Simulation summary

TaLuO4 (P-4m2), pressure: 4.5 GPa / PBEsol / cell volume per atom: 10.6 A^3/atom; vs measured: TaLuO4 (P2/c) at ambient pressure: volume = 11.92 Å³/atom (diffraction)